When hexagonal FeSe (P63/mmc) (+0.75% isotropic strain within the (0001) plane) is calculated with LDA, the magnetization M is 1.1 Bohr magnetons per atom.
We ran PBEsol on FeSb2 (I4/mcm) (+1% [001] uniaxial strain) and found that its magnetization M is 0.0 Bohr magnetons per atom.
We ran vdW-DF-C09 on CuCo7 (P4/mmm) and found that its magnetization M is 1.4 Bohr magnetons per atom.
When PdNi2 (I4/mmm) (ferromagnetic (110) sheets with alternating magnetization) is calculated with PBE, the magnetization M is 0.0 Bohr magnetons per atom.
We ran PBE on NbV4MoC6 (P-6m2) and found that its magnetization M is 0.2 Bohr magnetons per atom.
When 1T-FeCl2 (P-3m1) is calculated with r2SCAN, the magnetization M is 1.3 Bohr magnetons per atom. Experiment gives FeCl2 (R-3m) a saturation moment per atom of 1.467 μB (single crystal, in a saturating field, 4.2 K, saturation magnetisation above the metamagnetic transition).
We ran PBE on Co3Sn2S2 (R-3m) (magnetic ordering: ferromagnetic) and found that its magnetization M is 0.1 Bohr magnetons per atom. In experiments on Co3Sn2S2 (shandite, R-3m), the saturation moment per atom is 0.124 μB (single crystal).
We ran PBEsol on MnPdNi6 (P4/mmm) and found that its magnetization M is 0.8 Bohr magnetons per atom.
When a sheet of CrTe2 is calculated with LDA, the magnetization M is 0.8 Bohr magnetons per atom.
We ran PBE on V10BSi6 (P-31m) and found that its magnetization M is 0.0 Bohr magnetons per atom.
When Mn2PtNi5 (Pmmm) (-1% [100] uniaxial strain) is calculated with PBEsol, the magnetization M is 1.2 Bohr magnetons per atom.
When Rb2Cr4O7 (Cm) is calculated with PBE+U, the magnetization M is 0.9 Bohr magnetons per atom.
We ran PBE on GdAgS2 (R3m) (-3.6% isotropic strain within the (0001) plane) and found that its magnetization M is 1.7 Bohr magnetons per atom.
We ran LDA on Cr3MnSi4 (R3) (-1.6% isotropic strain within the (0001) plane) (remark: doubtful) and found that its magnetization M is 0.1 Bohr magnetons per atom.
We ran PBE+U on NaTl2CrF6 (Fm-3m) and found that its magnetization M is 0.3 Bohr magnetons per atom.
When MnCo3PbGa3 (R3) (+1% isotropic strain within the (0001) plane) is calculated with PW91, the magnetization M is 0.6 Bohr magnetons per atom.
When CrNbS4 (Cmmm) (magnetic ordering: ferromagnetic) is calculated with PBE, the magnetization M is 0.4 Bohr magnetons per atom.
When pyrochlore Gd2Sn2O7 (-1.5% isotropic strain within the (001) plane) is calculated with PBE, the magnetization M is 1.3 Bohr magnetons per atom.
We ran PBE+U on MgZnCr2O6 (R3) and found that its magnetization M is 0.4 Bohr magnetons per atom.
When CuCrS2 (R3m) (+3% isotropic strain within the (0001) plane) is calculated with PBEsol+U, the magnetization M is 0.8 Bohr magnetons per atom.
We ran PBEsol on β-Co (ferromagnetic (111) sheets with alternating magnetization) and found that its magnetization M is 0.0 Bohr magnetons per atom. As measured, Co (fcc, Fm-3m) has a saturation moment per atom of 1.7 μB (approximate value).
We ran PBEsol on a sheet of CrNbSe4 (in-plane εxx = εyy = +2.4%) and found that its magnetization M is 0.4 Bohr magnetons per atom.
When Ca2CrNiO6 (P4/mmm) is calculated with PBEsol, the magnetization M is 0.1 Bohr magnetons per atom.
We ran LDA on Ru2Co3Ni3 (P-4m2) and found that its magnetization M is 0.5 Bohr magnetons per atom.
When MnSe (I-4m2) (+2% biaxial strain in (110), no Poisson relaxation) is calculated with LDA, the magnetization M is 0.0 Bohr magnetons per atom.
We ran PBE+U on HgFeF4 (I4/mcm) and found that its magnetization M is 0.0 Bohr magnetons per atom.
When VSSe (P-6m2) (magnetic ordering: ferromagnetic) is calculated with WC, the magnetization M is 0.2 Bohr magnetons per atom.
We ran rSCAN on Co3InN (Pm-3m) (+2% [111] uniaxial strain) and found that its magnetization M is 0.7 Bohr magnetons per atom.
When Zn2NiO3 (P-3m1) (-1% isotropic strain within the (0001) plane) is calculated with LDA, the magnetization M is 0.0 Bohr magnetons per atom.
When MnGaSe2Br (P2/m) is calculated with MS2 (remark: not the ground state), the magnetization M is 1.0 Bohr magnetons per atom.
When CoFe2O4 (Fd-3m) is calculated with WC, the magnetization M is 0.7 Bohr magnetons per atom. When it is measured, the saturation moment per atom is 0.529 μB (spinel).
When V3Co4NiSi4 (Pm) is calculated with PBE, the magnetization M is 0.1 Bohr magnetons per atom.